SrSnHfZrO₆ in R3m, under biaxial strain of -1.5% in the (0001) plane by revPBE => theoretical smallest valence-to-conduction band gap at the same k-point 3.548 eV
SnSiO4 in Cmmm, +0.8% uniaxial strain along [100] by GW (G0W0@PBE) => theoretical smallest valence-to-conduction band gap at the same k-point 4.053 eV
CdSn3O4, sheet, on the lattice of MgSn3O4 by HSE06@PBE => theoretical smallest valence-to-conduction band gap at the same k-point 2.107 eV
rocksalt LiBr by GW (G0W0@PBE) => theoretical smallest valence-to-conduction band gap at the same k-point 7.268 eV; vs experimental value: band gap 7.9 eV
GeSi₁₃ in R3m, [1-100] axis strained uniaxially by -2% by GFN1-xTB (tight binding) => theoretical smallest valence-to-conduction band gap at the same k-point 1.024 eV
ordered Ba₀.₅Sr₀.₅TiO₃ in Fm-3m, [111] axis strained uniaxially by +3% by GGA-PBE => theoretical smallest valence-to-conduction band gap at the same k-point 1.706 eV; vs experimental value: Ba0.5Sr0.5TiO3 (alloy, Pm-3m): smallest direct gap 3.96 eV (film, optical transmittance)
K₂GaBO₄ in F-43m, 7.5 GPa by HSE06@PBE => theoretical smallest valence-to-conduction band gap at the same k-point 5.605 eV
WSSe in R3m by GFN1-xTB (tight binding) => theoretical smallest valence-to-conduction band gap at the same k-point 2.140 eV; vs experimental value: WSSe (alloy, P63/mmc): optical gap 1.77 eV (1 layer, micro-photoluminescence peak)
Si5Ge3 in P-43m by HSEsol => theoretical smallest valence-to-conduction band gap at the same k-point 0.991 eV
MgCl₂ in P4₂/mnm by GGA-PBE => theoretical smallest valence-to-conduction band gap at the same k-point 4.503 eV; vs experimental value: MgCl2 (R-3m): band gap 7.5 eV (estimated from Cl K X-ray emission and absorption spectra)
Mg₂Cd₃ZnTe₆ in C222, [100] axis strained by +1%, remaining dimensions unchanged by HSE06@PBE => theoretical smallest valence-to-conduction band gap at the same k-point 1.940 eV
delafossite AgTaN₂ in R-3m, under biaxial strain of +1% in the (0001) plane by GGA-PBE => theoretical smallest valence-to-conduction band gap at the same k-point 1.264 eV
chalcopyrite LiAlTe₂ by PBE+D3(BJ) => theoretical smallest valence-to-conduction band gap at the same k-point 2.278 eV
ordered InSe₀.₅S₀.₅ in Pmn2₁ by HSE06@PBE => theoretical smallest valence-to-conduction band gap at the same k-point 2.088 eV
ordered AlAs₀.₅P₀.₅ in P-4m2 by HSE => theoretical smallest valence-to-conduction band gap at the same k-point 2.247 eV
wurtzite ZnS in P6₃mc by HSE06@PBE => theoretical smallest valence-to-conduction band gap at the same k-point 3.203 eV; vs experimental value: band gap 3.91 eV (2H, 2 K, gap at Gamma)
wurtzite-derived orthorhombic ZnSnN₂ in Pna2₁ by HSE06@PBE => theoretical smallest valence-to-conduction band gap at the same k-point 1.326 eV
orthorhombic KNbO₃, [100] axis strained by +2%, remaining dimensions unchanged by SCAN => theoretical smallest valence-to-conduction band gap at the same k-point 3.389 eV
B1 SrSe by GGA-PBE => theoretical smallest valence-to-conduction band gap at the same k-point 2.816 eV; vs experimental value: smallest direct gap 4.47 eV (NaCl structure, 2 K, at X)
InAlO₃ in P6₃/mmc by PBE+D3(BJ) => theoretical smallest valence-to-conduction band gap at the same k-point 2.504 eV
CaRh2O4 in Fd-3m, +3% uniaxial strain along [111] by optB88-vdW => theoretical smallest valence-to-conduction band gap at the same k-point 1.287 eV
ZnSnO₃ in R-3, at the lattice parameters of ZnGeO₃ by HSE06@PBE => theoretical smallest valence-to-conduction band gap at the same k-point 4.217 eV; vs experimental value: unstrained ZnSnO3 (R-3): optical gap 3.7 eV (at an unstated temperature, by optical absorption)
ordered AlP₀.₅As₀.₂₅Sb₀.₂₅ in Cm, at the lattice parameters of Ga₄P₂AsSb by HSE => theoretical smallest valence-to-conduction band gap at the same k-point 1.432 eV
ordered In₀.₂₅Ga₀.₇₅Te₀.₂₅Se₀.₇₅ in P3m1 by PBE0 => theoretical smallest valence-to-conduction band gap at the same k-point 1.796 eV
TiSiC₂ in P3m1, under biaxial strain of +1.2% in the (0001) plane by RPBE => theoretical smallest valence-to-conduction band gap at the same k-point 1.140 eV
BaHgF₄ in R-3m by GGA-PBEsol => theoretical smallest valence-to-conduction band gap at the same k-point 2.379 eV
trigonal Te in P3₂21, [0001] axis strained uniaxially by +2.4% by HSEsol => theoretical smallest valence-to-conduction band gap at the same k-point 0.393 eV; vs experimental value: unstrained Te (hexagonal, P3121): band gap 0.34 eV
CuGaO2 in Pna21 by GGA-PBE => theoretical smallest valence-to-conduction band gap at the same k-point 0.179 eV; vs experimental value: band gap 1.47 eV (powder, diffuse reflectance absorption edge)
ordered InTe₀.₅Se₀.₅ in R3m, -4.5% biaxial strain in (0001), no Poisson relaxation by PBE0@PBE => theoretical smallest valence-to-conduction band gap at the same k-point 1.801 eV
Cd4S2SeTe in Pm, at 2 GPa by GGA-PBE => theoretical smallest valence-to-conduction band gap at the same k-point 0.368 eV
MgZn₂O₃ in P3m1 by PBE0@PBE => theoretical smallest valence-to-conduction band gap at the same k-point 3.618 eV; vs experimental value: MgZn2O3 (alloy, P63mc): band gap 3.99 eV (film, optical transmission)
YAl4BN6 in P3m1 by DFT-LDA => theoretical smallest valence-to-conduction band gap at the same k-point 2.607 eV